Calculated properties

[WC] alpha-Ta2C (space group P-3m1) (remark: doubtful): mean Fermi velocity ⟨v_F⟩ = 4.065 10⁵ m/s
[PBEsol] Sc2ZrPd (space group P4/mmm), (001) in-plane biaxial strain of +0.5%: mean Fermi velocity ⟨v_F⟩ = 3.050 10⁵ m/s, E(ε) − E(0) = 0.475 meV atom⁻¹, average of the two in-plane principal stresses (tension taken as positive) = 0.668 GPa
[r2SCAN] CdZn (space group Pm-3m) (remark: doubtful): mean Fermi velocity ⟨v_F⟩ = 13.56 10⁵ m/s
[PBEsol] TiAu (space group Pm-3m), using the WAu cell parameters: mean Fermi velocity ⟨v_F⟩ = 2.786 10⁵ m/s, degree of spin polarisation around E_F = 26.68 %, maximum site-projected spin moment = 0.576 Bohr magnetons; vs measured: unstrained TiAu (orthorhombic Pmma): ordered moment = 0.15 μB (for Ti, neutron diffraction)
[PBEsol] AuAg (space group P4/nmm) (remark: doubtful): mean Fermi velocity ⟨v_F⟩ = 10.29 10⁵ m/s
[LDA] Mo2GaC (space group P-6m2), +2.25% [1-100]/[11-20] shear strain: mean Fermi velocity ⟨v_F⟩ = 3.602 10⁵ m/s
[AM05] CaZn2Ga (space group R-3m) (remark: doubtful): mean Fermi velocity ⟨v_F⟩ = 6.951 10⁵ m/s
[optB88-vdW] ZnBi2 (space group P-3m1), +5.4% [1-100]/[0001] shear strain: mean Fermi velocity ⟨v_F⟩ = 6.601 10⁵ m/s, shear stress = 0.478 GPa